First-principles data

1. orthorhombic BSe in Fmm2: r2SCAN median energy of the optical transitions 6.462 eV
2. rhombohedral Mg2Zn3SSe4 in R3m: r2SCAN volume 23.4 Å³/atom
3. rhombohedral Sn4Ge5Si5 in R3m: vdW-DF2 volume 28.1 Å³/atom
4. Sr2InBi5 in Cmmm, +6.75% shear strain between [100] and [010]: HSE06 calculated band gap 0.00 eV
5. monoclinic Zn2Ge3 in C2/m: optB86b-vdW calculated band gap 0.00 eV
6. C10H14FeN4O12 in P-1, at 8 GPa: PBEsol+SOC net magnetic moment 0.10 μB/atom
7. orthorhombic Co2PtNi in Amm2: SOGGA (remark: doubtful: it includes the strain energy of another functional's geometry) formation energy -0.06 eV/atom
8. monoclinic Be2HgZnTeSe3 in Cm, -1.6% (001) biaxial strain: r2SCAN volume 22.5 Å³/atom
9. rhombohedral GeSi8C in R3m: PBEsol (remark: without LO-TO splitting) highest zone-center phonon frequency 720 cm-1
10. Ta2Ga in I4/mmm: PET-OMat-S (machine-learned potential) shear modulus (Hill average) 86.11 GPa, Young's modulus (Hill average) 221.2 GPa, elastic constant C11 237.2 GPa, elastic constant C12 159.9 GPa, elastic constant C13 103.3 GPa, elastic constant C33 333.0 GPa
11. trigonal InTlF6 in P-3: B1WC calculated band gap 3.86 eV
12. orthorhombic HfO2 in Pca21: PBEsol volume 11.0 Å³/atom; vs measured: HfO2 (P21/c): volume = 11.53 Å³/atom (diffraction)
13. monoclinic Al6AsN5 in Cm: PBEsol formation energy -1.12 eV/atom
14. orthorhombic Sc2BiSbO8 in Cmmm: r2SCAN bulk modulus 179 GPa
15. tetragonal TaPd in P4/nmm, under uniaxial strain of +2% in the [100] direction, other dimensions fixed: LDA calculated band gap 0.00 eV
16. monoclinic Mo3S2Se4 in Cm, +0.75% (001) biaxial strain: r2SCAN+D3(BJ) lattice constant a 12.98 Å, lattice constant b 3.284 Å, lattice constant c 9.884 Å, density 6.225 g/cm³, mean distance to the nearest neighbour 2.456 Å, shortest distance from Se to its first shell of neighbours 2.519 Å